Simulation summary

Within PBE, LaAgHf2O6 [Pmn21] is found to have an a-axis length of 8.162 Å, a b of 5.873 Å and a unit cell dimension c of 5.687 Å.
matlockite-type BaFCl [P4/nmm] was studied in PBE, where its a-axis length equals 4.443 Å, its unit cell dimension c equals 7.346 Å, its ρ equals 4.392 g/cm³, its average nearest-neighbour interatomic distance equals 2.871 Å and its average distance between Ba and its 4 nearest neighbours equals 2.683 Å. When BaFCl (P4/nmm) is measured, a = 4.38, c = 7.23 Å (E01 type, X-ray diffraction) and the density is 4.51 g/cm³ (tetragonal, 291 K).
Nb substituting for W in TaWSi4 [C2/m] (16.7% Nb) was studied in r2SCAN, where its a-axis length equals 8.629 Å, its b equals 3.243 Å, its unit cell dimension c equals 6.505 Å, its average distance from the impurity site to the 10 nearest atoms equals 2.659 Å and its lattice volume change on a per-atom basis equals 0.711 %.
Within PBE, selenium monosulfide [P4/mmm] is found to have an a-axis length of 2.697 Å, a unit cell dimension c of 2.750 Å, a ρ of 4.608 g/cm³, an average nearest-neighbour interatomic distance of 2.697 Å, an average distance between S and its 6 nearest neighbours of 2.715 Å and an average distance between Se and its 6 nearest neighbours of 2.715 Å. In the lab, SeS (phase not stated) shows a density of 3.29 g/cm³.
Within PBE, O(N) in a sheet of B1 Br2 N1 Y2 (sublattice concentration 1/4) is found to have an a-axis length of 3.859 Å, a b of 7.024 Å, a height difference Δz between the highest and lowest atoms of 6.846 Å, a ⟨dNN⟩ at the dopant site of 1.449 Å and a relative change in area per atom of -0.558 %.
Within PBEsol, Br substituting for Se (site 1 of 2) in Cu2ZnSnSSe3 [Cm] (1 in 12) is found to have an a-axis length of 7.987 Å, a b of 7.957 Å, a unit cell dimension c of 6.847 Å, an average distance from the impurity site to the 4 nearest atoms of 2.692 Å and a lattice volume change on a per-atom basis of 1.514 %.
A sheet of TaMoS4 was studied in r2SCAN, where its a-axis length equals 3.274 Å, its b equals 5.683 Å and its height difference Δz between the highest and lowest atoms equals 3.101 Å.
C(N) (next to 2 Hf and 4 Zr) in ordered Hf0.2Zr0.8N [I4/m] (sublattice concentration 1/20) was studied in PBE, where its a-axis length equals 7.261 Å, its unit cell dimension c equals 4.586 Å, its average distance from the impurity site to the 6 nearest atoms equals 2.277 Å and its lattice volume change on a per-atom basis equals 0.407 %.
Within LDA, C(B) in B2 Co3 Gd1 [P6/mmm] (C doping level: 16.7%) is found to have an a-axis length of 4.913 Å, a unit cell dimension c of 2.929 Å, an average distance from the impurity site to the 6 nearest atoms of 1.968 Å and a lattice volume change on a per-atom basis of -0.903 %.
Within PBEsol, Al substituting for Si in NbSiC2 [P63mc] (1 in 8) is found to have an a-axis length of 3.229 Å, a unit cell dimension c of 10.86 Å, an average distance from the impurity site to the 4 nearest atoms of 2.028 Å and a lattice volume change on a per-atom basis of 0.833 %.
Within LDA, Sn3 Y1 [Pm-3m] is found to have an a-axis length of 4.603 Å, a ρ of 7.579 g/cm³, an average nearest-neighbour interatomic distance of 3.255 Å and a minimum nearest-neighbour distance of 3.255 Å. Experimentally, it has a = 4.667 Å (experimental value quoted from Kawashima et al.).
Within r2SCAN, W2 Zr1 [Fd-3m] is found to have an a-axis length of 7.636 Å. Measurements on it find a = 7.63 Å (C15).
Th2S3-type titanium sesquioxide was studied in PBEsol, where its a-axis length equals 7.781 Å, its b equals 2.818 Å, its unit cell dimension c equals 8.080 Å, its ρ equals 5.388 g/cm³, its average nearest-neighbour interatomic distance equals 2.032 Å and its minimum nearest-neighbour distance equals 1.986 Å. Measurements on it find a = 7.824, b = 2.85, c = 8.121 Å (powder, synchrotron X-ray diffraction, on the paper's own axes). Measurements on Ti2O3 (R-3c) find a density of 4.585 g/cm³ (X-ray density).
An atomically thin sheet of Se4 Sn1 Zr1 was studied in PBEsol, where its a-axis length equals 3.746 Å, its b equals 6.646 Å, its average nearest-neighbour interatomic distance equals 2.683 Å, its height difference Δz between the highest and lowest atoms equals 3.187 Å and its average distance between Se and its 3 nearest neighbours equals 2.705 Å.
B1 Ni4 Y1 [P6/mmm] was studied in PBEsol, where its a-axis length equals 4.915 Å, its unit cell dimension c equals 6.868 Å, its ρ equals 7.731 g/cm³, its average nearest-neighbour interatomic distance equals 2.228 Å and its average distance between Ni and its 2 nearest neighbours equals 2.127 Å.
In(Ge) in ordered PdGe0.5Si0.5 [Pmn21] (In doping level: 12.5%) was studied in r2SCAN, where its a-axis length equals 3.440 Å, its b equals 5.814 Å, its unit cell dimension c equals 6.255 Å, its average distance from the impurity site to the 8 nearest atoms equals 2.765 Å and its lattice volume change on a per-atom basis equals 1.099 %.
ScTiC2 [R-3m] was studied in PBEsol, where its a-axis length equals 3.136 Å and its unit cell dimension c equals 15.57 Å.
Within r2SCAN, B substituting for N (next to 3 Hf and 3 Ti) in Hf2Ti3CN4 [R-3m] (25% B) is found to have an a-axis length of 3.131 Å, a unit cell dimension c of 38.62 Å, an average distance from the impurity site to the 6 nearest atoms of 2.290 Å and a lattice volume change on a per-atom basis of 3.774 %.
Within PBE+D3(BJ), P(C) in C1 Pb2 Se2 [I-4m2] (sublattice concentration 1/5) is found to have an a-axis length of 3.996 Å, a unit cell dimension c of 16.56 Å, an average distance from the impurity site to the 4 nearest atoms of 2.715 Å and a lattice volume change on a per-atom basis of 2.986 %.
Within r2SCAN, an atomically thin sheet of As1 Br1 Cl2 I3 Sb1 is found to have an a-axis length of 7.492 Å, a b of 7.547 Å, an average nearest-neighbour interatomic distance of 2.519 Å, a height difference Δz between the highest and lowest atoms of 3.521 Å, a mean shortest distance from Cl to any other atom of 2.222 Å and a mean shortest distance from Br to any other atom of 2.397 Å.
Ni substituting for Fe in Fe [I4/mmm] (under +3% of biaxial strain in the (001) plane, 12.5% Ni) was studied in PBE, where its a-axis length equals 2.914 Å, its unit cell dimension c equals 2.793 Å, its average distance from the impurity site to the 14 nearest atoms equals 2.654 Å and its lattice volume change on a per-atom basis equals 1.589 %.
Within PBEsol, zinc sulphide [Cm] is found to have an a-axis length of 6.558 Å, a b of 3.786 Å and a unit cell dimension c of 21.81 Å.
γ-gallium(II) selenide [R3m] was studied in PBE+D3(BJ), where its a-axis length equals 3.774 Å, its unit cell dimension c equals 23.70 Å, its ρ equals 5.069 g/cm³, its average nearest-neighbour interatomic distance equals 2.459 Å and its mean spacing of neighbouring layers equals 7.899 Å. Experiment gives it a = 3.747, c = 23.91 Å (γ). Experiment gives GaSe (phase not stated) a density of 5.03 g/cm³ (298 K).
MnTiO3 [R3c] was studied in PBE (remark: not the ground state), where its a-axis length equals 5.207 Å, its unit cell dimension c equals 13.97 Å, its ρ equals 4.582 g/cm³, its average nearest-neighbour interatomic distance equals 1.917 Å and its average distance between Mn and its 6 nearest neighbours equals 2.181 Å. Measurements on MnTiO3 (R3c) find a = 5.205, c = 13.699 Å (II, 298 K) and a density of 4.68 g/cm³ (LiNbO3 structure (MnTiO3-II)).